When 2H-WSeS (P6<sub>3</sub>mc) is calculated with r2SCAN, the CBM effective mass is 0.53 m0.
We ran r2SCAN on orthorhombic Rb<sub>2</sub>ZrTe<sub>2</sub>Se (Cmc2<sub>1</sub>) and found that its heat of formation is -1.33 eV atom⁻¹.
We ran PBEsol on HfSiS (P4/nmm) and found that its logarithmically averaged phonon energy ħω_log is 26.3 meV and its electron–phonon coupling constant times mean square phonon energy is 151 meV².
When hexagonal ZrNiSiH (P-6m2) is calculated with PBEsol, the e-ph-limited resistivity at 300 K, minimised over current direction is 26.40 μΩ-cm, the electrical resistivity anisotropy ratio (max/min) is 1.51, the resistivity due to phonon scattering at 77 K, calculated with Ziman's formula is 4.78 μΩ-cm, the temperature coefficient of the phonon-limited resistivity at 300 K is 0.40 % per K, the electron momentum relaxation time at 300 K (Drude model) is 6.5 fs and the Drude plasma frequency ω<sub>p</sub> from PBEsol is 4.72 eV.
When tetragonal LaSbTe (P4/nmm) is calculated with r2SCAN, the mass density is 6.80 g/cm^3, the ΔE vs. competing phases is 8 meV/atom, the atomisation energy per atom is 4.39 eV atom⁻¹ and the electronic DOS g(E<sub>F</sub>) is 0.22 per eV per atom.
When rhombohedral RbNbB<sub>6</sub>O<sub>12</sub> (R-3c) is calculated with r²SCAN+rVV10, the mass density is 3.18 g/cm^3, the ΔE vs. competing phases is 38 meV/atom and the atomisation energy per atom is 6.63 eV atom⁻¹.
We ran r2SCAN on orthorhombic BaGe<sub>5</sub> (Imma) and found that its heat of formation is -0.19 eV atom⁻¹.
When orthorhombic LiBaLuS<sub>3</sub> (Cmcm) is calculated with HSE06+D3, the calculated band gap E<sub>g</sub> is 2.58 eV.
We ran r2SCAN on trigonal CaY<sub>3</sub>Co<sub>2</sub> (P3m1) and found that its heat of formation is -0.04 eV atom⁻¹.
When Heusler ScPd<sub>2</sub>In is calculated with r2SCAN, the calculated band gap E<sub>g</sub> is 0.00 eV.
We ran r2SCAN on double perovskite Pb<sub>2</sub>MgTeO<sub>6</sub> (Fm-3m) and found that its m<sub>h</sub>* along the heaviest direction is 1.09 m0, its VB1–VB2 splitting at the VBM is 0.05 eV, its minimum interband spacing to the next-higher band over near-edge electron states is 3.59 eV, its minimum splitting between the top two valence bands near the VBM is 0.00 eV, its abs(E<sub>c</sub>↑ − E<sub>c</sub>↓) is 0.00 eV and its depth of the highest opposite-spin valence state below the valence band maximum is 0.00 eV.
We ran r²SCAN+rVV10 on Na2SrSbH (Pmma) and found that its m*<sub>DOS</sub>,e is 0.51 m0, its electron effective mass in the lightest direction is 0.40 m0, its heaviest principal electron mass is 0.71 m0, its CB to CB+1 separation ΔE at the CBM k-point is 0.32 eV, its valence-band DOS effective mass is 0.59 m0 and its smallest principal effective mass of holes is 0.12 m0.
When CsLiSn2O3 (R-3c) is calculated with HSE06, the calculated band gap E<sub>g</sub> is 2.41 eV.
We ran PBEsol on cubic MgPd<sub>2</sub>Sn (Fm-3m) (wavelength: 633, thickness: 10) and found that its lowest principal plasma energy is 7.38 eV, its plasma frequency anisotropy ω<sub>p</sub>,mid/ω<sub>p</sub>,max along the principal axes is 1, its transparency bandwidth above the lowest plasmon energy is 0.00 eV, its reflectance (633 nm) is 54 %, its plasmonic figure of merit −ε′/ε″ at 633 nm is 1.06 and its L* is 58.
When trigonal Tb<sub>2</sub>ZnTl<sub>3</sub> (P3m1) is calculated with r2SCAN, the V/N is 25.1 Å³/atom.
When trigonal YScSCl<sub>2</sub> (P3m1) is calculated with r²SCAN+rVV10, the transparency bandwidth above the lowest plasmon energy is 1.47 eV, the hyperbolic bandwidth is 1.33 eV, the C* is 11, the L* is 71, the a* value is 2 and the colour coordinate b* is -11.
We ran PBEsol, Reuss's bound at 300 K on YbPdTl (P-62m) and found that its B<sub>R</sub> (300 K, PBEsol) is 71 GPa.
When orthorhombic LiCaN (Pnma) is calculated with r²SCAN+rVV10, the mass density is 2.41 g/cm^3, the ΔE vs. competing phases is -41 meV/atom and the atomisation energy per atom is 3.69 eV atom⁻¹.
We ran HSE06 on AlAsF6 (R-3) and found that its calculated band gap E<sub>g</sub> is 6.46 eV.
We ran r2SCAN on Ru2Ir7C (P-6m2) and found that its V/N is 13.2 Å³/atom.
We ran r2SCAN on HfH (P4/nmm) and found that its heat of formation is -0.39 eV atom⁻¹.
When tetragonal LiBF<sub>4</sub> (I-42m) is calculated with r2SCAN, the magnetization M is 0.00 Bohr magnetons per atom.
We ran HSE06 on triclinic LiCu<sub>5</sub>Be(BF<sub>4</sub>)F<sub>12</sub> (P-1) and found that its calculated minimum vertical gap between the valence and conduction bands is 4.65 eV.
When cubic Nb<sub>3</sub>Re (Fm-3m) is calculated with r2SCAN, the electron-phonon resistivity at 300 K is 6.5 μΩ-cm.
When rhombohedral Ca<sub>2</sub>PdSiI (R3m) is calculated with r2SCAN, the mass density is 4.29 g/cm^3, the ΔE vs. competing phases is -30 meV/atom, the atomisation energy per atom is 3.98 eV atom⁻¹ and the electronic DOS g(E<sub>F</sub>) is 0.36 per eV per atom.
Experimentally, BaH2 (Pnma) has a volume of 18.54 Å³/atom (diffraction). We ran r²SCAN+rVV10 on tetragonal BaH<sub>2</sub> (P4<sub>2</sub>/mnm) and found that its V/N is 24.7 Å³/atom.
We ran r2SCAN on triclinic Sr<sub>3</sub>OI<sub>3</sub>Cl (P-1) (temperature: 300) and found that its lattice thermal conductivity along the most conductive direction at 300 K (BTE, r2SCAN) is 0.54 W/(m K), its r2SCAN-BTE orientationally averaged lattice thermal conductivity at 300 K in the isotopically pure limit is 0.40 W/(m K), its fractional four-phonon contribution to the inverse lifetime of heat-carrying phonons at 300 K from Boltzmann transport theory at the r2SCAN level is 15 % and its cutoff MFP giving half of the total lattice thermal conductivity at 300 K by the BTE with the r2SCAN meta-GGA is 3.9 nm.
When rhombohedral Zn<sub>2</sub>ScNbO<sub>6</sub> (R3) is calculated with HSE06, the calculated minimum vertical gap between the valence and conduction bands is 5.10 eV.
When HgGa2Te4 (P-42c) is calculated with r2SCAN, the heat of formation is -0.36 eV atom⁻¹.
We ran r²SCAN+rVV10 on cubic CsPbF<sub>3</sub> (Pm-3m) and found that its magnetization M is 0.00 Bohr magnetons per atom.
We ran PBEsol on orthorhombic K<sub>2</sub>AuSb (Cmcm) and found that its mass density is 5.03 g/cm^3.
When IrSi3As3 (Cm) is calculated with r²SCAN+rVV10, the lowest optical phonon frequency at Γ is 150 cm-1 and the frequency of the highest optical mode at the Γ point (LO–TO splitting included) is 484 cm-1.